Calculated properties

With LDA, we obtain for VWGe [P4/nmm] a theoretical band gap of 0.00 eV. With PBEsol, we obtain for Ca3SiO [Pnma] a theoretical band gap of 0.00 eV. As measured, Ca3SiO (Pnma) has a band gap of 0.87 eV (powder, diffuse reflectance).